DFT results

We ran DFT-r2SCAN on tetragonal Ir₄Ru₅ (I4/mmm, No. 139) and found that its mean atomic volume is 13.9 Å^3/atom.
When rhombohedral LiNiC₂O₆ (R-3, No. 148) is calculated with DFT-HSE06, the mean atomic volume is 9.2 Å^3/atom.
We ran DFT-PBEsol on HgZn6Se7 (R3m) and found that its mean atomic volume is 23.2 Å^3/atom.
When trigonal Au₃Cu₂ (P-3m1, No. 164) (+3.6% uniaxial strain along [11-20]) is calculated with BEEF-vdW, the mean atomic volume is 17.6 Å^3/atom.
We ran DFT-HSE06 on CsKI2O6 (Pm) (-0.75% biaxial strain in the (001) plane) and found that its mean atomic volume is 19.4 Å^3/atom.
When triclinic ICl₃ (P-1, No. 2) (at 0.5 GPa) is calculated with rev-vdW-DF2, the mean atomic volume is 28.6 Å^3/atom. In experiments on ICl3 (P-1) at ambient pressure, the volume is 29.24 Å³/atom (123 K, diffraction).
We ran DFT-r2SCAN on Co4Ge (C2/c) (spins ferromagnetic) and found that its mean atomic volume is 11.3 Å^3/atom.
When A15 Mo3Pt (Pm-3n) is calculated with PET-OMat-S (machine-learned potential), the mean atomic volume is 15.7 Å^3/atom. In the lab, Mo3Pt (Pm-3n) shows a volume of 15.50 Å³/atom (diffraction).
We ran rVV10 on monoclinic C₄H₆N₆O₃ (C2/c, No. 15) (-2.4% biaxial strain in the (001) plane) and found that its mean atomic volume is 9.4 Å^3/atom. Experiment gives unstrained C4H6N6O3 (C2/c) a volume of 9.76 Å³/atom (100 K, diffraction).
We ran PET-MAD-S 1.6 (machine-learned potential) on tetragonal NbPO₅ (P4/nmm, No. 129) and found that its mean atomic volume is 12.1 Å^3/atom. As measured, NbPO5 (P4/n) has a volume of 11.97 Å³/atom (298 K, diffraction).
When cubic ordered Si₀.₅Sn₀.₅ (F-43m, No. 216) is calculated with DFT-r2SCAN, the mean atomic volume is 27.2 Å^3/atom.
We ran DFT-PBEsol on orthorhombic Pt₃RuNi₄ (Pmm2, No. 25) and found that its mean atomic volume is 12.7 Å^3/atom.